orthorhombic Ga2CaSe2Te2 (#66), +3.6% (001) biaxial strain, out-of-plane dimension fixed by hybrid DFT (HSE06) → conduction-band effective mass 0.37 m_e
orthorhombic ordered In0.25Ga0.75P0.5Sb0.5 (#35), +1.5% [100] uniaxial strain by DFT (r2SCAN) → average volume per atom 25.9 A^3/atom
monoclinic RuLu2LiO6 (#12), constrained to the LiLa2RuO6 lattice by TASK → largest atomic spin magnetic moment 2.152 μB
tetragonal GaPu (#139), +2.25% [110] uniaxial strain by DFT-PBEsol → density of states N(E) averaged over approximately E_F ± 0.2 eV 2.348 states/eV per atom, spin polarization near the Fermi level 81.86 %, largest atomic spin magnetic moment 5.254 μB, strain-induced change in total energy 2.397 meV atom⁻¹, axial stress under uniaxial loading (tensile positive) 1.671 GPa
SrPdSn2 (Cmcm) by DFT (r2SCAN) → average volume per atom 26.3 A^3/atom
β-BBO (BBO), +2% [0001] uniaxial strain by DFT-PBEsol → average volume per atom 13.8 A^3/atom [expt.: unstrained BaB2O4 (R3c): volume = 13.92 Å³/atom (323 K, diffraction)]
triclinic C6H5FN2 (#2), P = 1.5 GPa by HSE06+D3(BJ) (remark: doubtful) → conduction-band effective mass 5.25 m_e
rhombohedral Fe3N2 (#167) by DFT (r2SCAN) (remark: without LO-TO splitting) → highest Γ-point phonon frequency 636 cm⁻¹
trigonal ZnHg2Cd3Se6 (#156) by MACE-MPA-0 (machine-learned potential) → E_f -0.50 eV/atom
orthorhombic Cu4CaSbAs (#65), P = 12 GPa by WC → density of states N(E) averaged over approximately E_F ± 0.4 eV 0.228 states/eV per atom
rhombohedral NiCoGe2Si2 (#160) by rMS-RPBEl (remark: doubtful: it includes the strain energy of another functional's geometry) → E_f -0.29 eV/atom
orthorhombic SnCa3F2 (#63), P = 1 GPa by hybrid DFT (HSE06) → longest Sn–X distance (X = first-shell neighbor) 3.482 angstrom, volume strain ε_V -2.174 %